Task: estimate the r2SCAN meta-GGA result for zirconium germanate (ZrGeO₄) (I4₁/a, #88) (+6.75% shear strain between [100] and [001]).
Answer: E_strain 11.92 meV/atom and shear stress component 5.312 GPa

Task: estimate the DFT (PBEsol) result for NbW2Pt2Al4 (C222) (remark: doubtful: the average over energy may be far from the value at the Fermi level itself, and can even change the other way).
Answer: mean density of states in a window of roughly ±0.2 eV centred on E_F 0.717 states/eV per atom

Q: What does PET-OMat-S (machine-learned potential) give for BiEu₃Na₃Sb₂ (P6̄2m, #189)?
A: The formation energy is -0.77 eV atom⁻¹.

Task: estimate the mBEEF result for Tl2PbBr4 (C2/m) (-1.2% uniaxial strain along [100]).
Answer: hole effective mass (harmonic mean over directions) 0.583 m₀

Q: What does PET-OMat-S (machine-learned potential) give for S₄SnW (P4̄m2, #115)?
A: The frequency of the lowest Γ-point optical mode (negative values denote imaginary frequencies) is 51.55 cm^-1.

Experimentally, TaSe2 (P63/mmc) has a volume of 21.58 Å³/atom (diffraction).
Q: What does DFT-LDA give for 6R-TaSe2 (R3m)?
A: The mean atomic volume is 20.3 A^3/atom.

Q: What does DFT (PBEsol) give for As₂FeY₆ (P6̄2m, #189)?
A: The mean density of states in a window of roughly ±0.2 eV centred on E_F is 1.083 states/eV per atom, the largest atomic spin magnetic moment is 0.543 μB, the MCA energy (positive for easy-axis anisotropy) is 0.003 meV/atom, the magneto-crystalline anisotropy energy (MAE) per volume (positive values favour an easy axis) is 0.023 MJ/m³, the μ_orb of the most magnetic element is 0.025 μB and the spin polarisation near the Fermi level is 1.58 %.

Task: estimate the DFT (PBEsol) result for Br₆Cs₂KY (Fm3̄m, #225).
Answer: mean atomic volume 39.4 A^3/atom

Q: What does DFT (PBEsol) give for Ta2NbW2Mo4 (C2/m)?
A: The mean atomic volume is 16.0 A^3/atom.

Q: What does MACE-MPA-0 (machine-learned potential) give for Co₃Ta (I4/mmm, #139)?
A: The formation energy is -0.18 eV atom⁻¹.

Task: estimate the PET-OMAD-S (machine-learned potential) result for CGeSn₈ (R3m, #160).
Answer: stiffness matrix element C44 14.96 GPa, Poisson's ratio from the Hill-averaged bulk and shear moduli 0.340, Vickers hardness (empirical model) 2.533 GPa, polycrystalline longitudinal sound velocity 3.445 km s⁻¹, shear sound speed (polycrystalline) 1.695 km s⁻¹ and Debye temperature from elastic constants 183.6 K

Q: What does r2SCAN meta-GGA give for LaOS (Cmce, #64) (-3.6% biaxial strain in the (010) plane, other dimensions held)?
A: The electron band mass is 0.67 m₀.

Task: estimate the DFT-LDA result for an isolated sheet of lead(II) iodide (PbI₂) (+1% biaxial strain in its plane).
Answer: ionisation energy 6.44 eV

Q: What does r2SCAN meta-GGA give for Co₃Mo₂Ru (R3̄m, #166)?
A: The net magnetization is 0.92 μB/atom.

Task: estimate the HSE06 hybrid DFT result for Cl₆MoNi (R3̄, #148).
Answer: frequency of the lowest Γ-point optical mode (negative values denote imaginary frequencies) 103.8 cm^-1

Task: estimate the DFT (PBEsol) result for ordered Hf₀.₅Ti₀.₅Ag₅ (I4/mmm, #139) (-0.5% uniaxial strain along [001]).
Answer: mean atomic volume 16.9 A^3/atom

Task: estimate the PET-OMAD-S (machine-learned potential) result for AsC₃Ti₄ (R3̄m, #166) (remark: without LO-TO splitting).
Answer: highest Γ-point phonon frequency 663 cm^-1

Task: estimate the HSE06 hybrid DFT result for Al₄FeGa₂Sc₂ (I4/mmm, #139) (on the lattice of Sc2FeAl4Si2).
Answer: mean density of states in a window of roughly ±0.2 eV centred on E_F 0.323 states/eV per atom, isotropic shear modulus μ (Hill approximation) 59.66 GPa, E_Hill 152.3 GPa, stiffness matrix element C11 200.2 GPa, stiffness matrix element C12 74.25 GPa and stiffness matrix element C13 63.02 GPa

Q: What does DFT (PBEsol) give for Ga₃InN₃Sb (Cm, #8) (-1.2% biaxial strain in the (001) plane)?
A: The mean density of states in a window of roughly ±0.2 eV centred on E_F is 0.181 states/eV per atom and the direction-averaged in-plane stress σ_ip (positive for tension) is -1.034 GPa.

Q: What does GFN1-xTB (tight binding) give for ordered Hf₀.₂Ti₀.₈N (I4/mmm, #139)?
A: The mean atomic volume is 9.4 A^3/atom.

Task: estimate the MACE-MPA-0 (machine-learned potential) result for Ti8Ge (I4/mmm) (+1% uniaxial strain along [110]) (remark: doubtful: it relaxed to a cell whose proportions differ from the given one's by over 8%).
Answer: mean atomic volume 16.6 A^3/atom

Task: estimate the HSE06 hybrid DFT result for lead borophosphate (PbBPO₅) (P3₁21, #152) (+1.2% biaxial strain in the (10-10) plane).
Answer: computed minimum direct band gap 6.072 eV and median optical transition energy 11.63 eV

Q: What does r2SCAN meta-GGA give for NiPtRu₆ (P4/nmm, #129)?
A: The mean density of states in a window of roughly ±0.4 eV centred on E_F is 1.124 states/eV per atom.

Q: What does DFT (PBEsol) give for UCo4Ga (F-43m)?
A: The crystal density is 11.88 g/cc, the mean nearest-neighbour distance is 2.490 Å, the unit cell dimension a is 6.723 Å and the mean Ga-site bond distance (CN = 16) is 2.815 Å.

Q: What does DFT (PBEsol) give for Ge₂Pu (C2/c, #15) (+0.75% uniaxial strain along [001])?
A: The computed band gap is 0.00 eV.

Q: What does MACE-MPA-0 (machine-learned potential) give for SrB2O4 (Cccm)?
A: The bulk modulus B_0 is 98 GPa.

Q: What does DFT (PBEsol) give for Hf₃MoSe₆ (R3̄, #148)?
A: The mean atomic volume is 20.9 A^3/atom.

Q: What does r2SCAN+SOC give for Au₃Ta (Fm3̄m, #225)?
A: The formation energy is 0.01 eV atom⁻¹.

Q: What does r2SCAN meta-GGA give for InLaSeTe (Pm, #6)?
A: The mean atomic volume is 29.4 A^3/atom.

Task: estimate the MACE-MPA-0+D3(BJ) (machine-learned potential) result for Al₃In₃S₂Te₄ (Cm, #8).
Answer: isotropic shear modulus μ (Hill approximation) 11.08 GPa, E_Hill 28.13 GPa and Poisson's ratio from the Hill-averaged bulk and shear moduli 0.270

Task: estimate the DFT (PBEsol) result for La2NiO4 (I4/mmm) (+1% biaxial strain in the (001) plane) (remark: doubtful).
Answer: E_strain 1.473 meV/atom and direction-averaged in-plane stress σ_ip (positive for tension) 2.044 GPa

Q: What does HSE06 hybrid DFT give for AgKO₂ (Pmmm, #47)?
A: The longest center-to-vertex distance in the O coordination polyhedron is 1.993 Å.